Calculated properties

hexagonal CaFCl in P6<sub>3</sub>/mmc
functional: PBE
average volume per atom: 18.7 Å³ per atom
measured: CaFCl (P4/nmm): volume = 17.23 Å³/atom (diffraction)

WMoN2 in Imm2, (100) surface, 7.1 Å film
functional: PBEsol
specific surface energy: 2.23 J m⁻²

monoclinic CaZnF<sub>4</sub> in C2/c, neutral vacancy on the zinc sublattice (V<sub>Zn</sub>), 24-atom simulation cell
functional: PBEsol
net magnetic moment of the simulation cell (spin only): 2 Bohr magnetons
largest local spin magnetic moment μ<sub>spin</sub>: 0.184 Bohr magnetons

monoclinic TaNbWVO<sub>8</sub> in Pm
functional: LDA
average volume per atom: 10.8 Å³ per atom

rhombohedral ordered Mg<sub>0.5</sub>Zn<sub>0.5</sub>O(10-10) surface in R-3m, 4.3 Å thick layer
functional: HSE06@PBE
CBM depth below vacuum: 3.01 eV

monoclinic ordered AlP<sub>0.5</sub>Sb<sub>0.5</sub>(010) surface in Cm, 10.4 Å thick layer
functional: HSE06@PBE
CBM depth below vacuum: 4.23 eV

In2GaP2As in Imm2, (010) surface, 12.2 Å film
functional: LDA
CBM depth below vacuum: 4.25 eV

rock-salt PbSe in Fm-3m, (001) surface, 15.5 Å film
functional: r2SCAN
valence band maximum below the vacuum level: 4.69 eV

rhombohedral CoCuSi<sub>4</sub>(11-20) surface in R-3m, 5.8 Å thick layer
functional: r2SCAN
DOS near E<sub>F</sub> (about ±0.2 eV): 0.450 states/eV per atom

rhombohedral GST124(10-11) surface in R-3m, 7.3 Å thick layer
functional: PBE
work function Φ: 4.08 eV

monoclinic Ga<sub>5</sub>AlP<sub>5</sub>As in Pm, zinc substituting for gallium (Zn<sub>Ga</sub>) (site 1 of 5), site fraction 1/10
functional: LDA
length of lattice vector a: 6.632 Å
cell parameter along the b axis: 3.835 Å
cell parameter along the c axis: 9.454 Å
⟨d<sub>NN</sub>⟩ (dopant site, 4-fold coordination): 2.331 Å
ΔV<sub>atom</sub>/V<sub>atom</sub>: -0.398 %

ordered AlTe<sub>0.5</sub>Se<sub>0.5</sub>, 2D slab
functional: PBE0@PBE
remark: doubtful
CBM depth below vacuum: 3.07 eV

rhombohedral ordered AlP<sub>0.5</sub>As<sub>0.5</sub> in R3m, neutral vacancy on the phosphorus sublattice (V<sub>P</sub>), 28-atom simulation cell
functional: HSE06+D3(BJ)
theoretical largest E<sub>g</sub> near the Fermi energy: 1.425 eV
theoretical occupied-unoccupied gap: 0.000 eV
net magnetic moment of the simulation cell (spin only): 1 Bohr magnetons
largest local spin magnetic moment μ<sub>spin</sub>: 0.057 Bohr magnetons

AlB2-type HfB2 in P6/mmm, (11-20) surface, 10.9 Å film
functional: optB88-vdW
work function Φ: 4.70 eV
measured: HfB2 (P6/mmm): work function = 3.85 eV

W3MoSe8 in Imm2, In substituting for W (site 2 of 2), 1 in 6
functional: rVV10
remark: doubtful
net magnetic moment of the simulation cell (spin only): 0.373 Bohr magnetons
largest local spin magnetic moment μ<sub>spin</sub>: 0.060 Bohr magnetons

Fe4Ni, (001) film, about 7 Å thick, with W for the outermost Fe
functional: PBE
work function Φ: 4.87 eV

Mg2GeSiN4 in I-4, neutral Si vacancy, 40-atom cell, from the pure elements
functional: MACE-MPA-0 (machine-learned potential)
ΔE<sub>f</sub>: 12.19 eV

orthorhombic ordered SnS<sub>1.5</sub>Se<sub>0.5</sub> in Ima2
functional: HSE06@PBE
theoretical band-gap energy: 1.51 eV

beta-BaZn<sub>2</sub>P<sub>2</sub>(101) surface, 11.4 Å thick layer
functional: revPBE
valence band maximum below the vacuum level: 4.45 eV
measured: BaZn2P2 (I4/mmm): ionisation energy = 4.9 eV (powder, photoelectron yield spectroscopy)

trigonal ordered In<sub>0.5</sub>Ga<sub>0.5</sub>S in P-3m1, 2D slab, number of layers: 1
functional: PBE+D3
remark: doubtful
CBM depth below vacuum: 4.67 eV

tetragonal ScSi<sub>2</sub>NbO<sub>8</sub> in I-4m2, gallium substituting for silicon (Ga<sub>Si</sub>) (site 2 of 2), site fraction 1/6
functional: optB88-vdW
remark: doubtful: it includes the strain energy of another functional's geometry
substitution energy E<sub>sub</sub>: 5.28 eV

rhombohedral cadmium gallate in R3m
functional: MACE-MPA-0 (machine-learned potential)
shear modulus (VRH average): 37.16 GPa
Young's modulus (Voigt–Reuss–Hill average): 100.9 GPa
elastic modulus C<sub>11</sub>: 203.7 GPa
elastic modulus C<sub>12</sub>: 102.6 GPa
elastic modulus C<sub>13</sub>: 64.97 GPa
elastic modulus C<sub>33</sub>: 191.3 GPa

gamma-platinum dibismuthide, indium substituting for bismuth (In<sub>Bi</sub>) (site 2 of 3), site fraction 1/18
functional: r2SCAN
DOS near E<sub>F</sub> (about ±0.4 eV): 0.389 states/eV per atom

trigonal EuIn<sub>2</sub>Bi<sub>2</sub>(10-10) surface in P-3m1, 9.2 Å thick layer
functional: PBEsol
largest local spin magnetic moment μ<sub>spin</sub>: 6.822 Bohr magnetons

monoclinic As<sub>4</sub>S<sub>2</sub>Se<sub>2</sub>BrCl<sub>3</sub> in Pm
functional: LDA
remark: doubtful: it includes the strain energy of another functional's geometry
E<sub>form</sub>: -0.50 eV per atom

rhombohedral Nb<sub>2</sub>Cd<sub>3</sub>SbP<sub>3</sub> in R3m
functional: PBEsol
remark: doubtful: the cell and its end members may not have kept one structure
mixing energy relative to Nb<sub>2</sub>Cd<sub>3</sub>P<sub>4</sub> and Nb<sub>2</sub>Cd<sub>3</sub>Sb<sub>4</sub> in the P-43m structure: -19.52 meV per atom

orthorhombic chromium tantalate(100) surface in Pmn2<sub>1</sub>, 9.1 Å thick layer
functional: r²SCAN+rVV10
magnetic moment per atom: 0.50 μB per atom

CrTiHfN3 in I4mm, (110) surface, 6.5 Å film
functional: PBEsol
magnetic moment per atom: 0.44 μB per atom

tetragonal LaMn<sub>2</sub>Si<sub>2</sub>(101) surface in I4/mmm, 11.3 Å thick layer
functional: PBE
magnetic moment per atom: 0.90 μB per atom

monoclinic antimony sulfide in C2/m
functional: HSE06@PBE
theoretical lowest direct band-gap energy E<sub>dir</sub>: 1.579 eV
measured: Sb2S3 (Pnma): smallest direct gap = 1.72 eV (single crystal, direct, optical absorption)

ZrSSe in R3m
functional: LDA
average band velocity magnitude at E<sub>F</sub>: 1.917 10⁵ m/s

rhombohedral Li<sub>2</sub>BiNbO<sub>6</sub>(11-20) surface in R-3, 5.3 Å thick layer
functional: HSE06@PBE
CBM depth below vacuum: 5.43 eV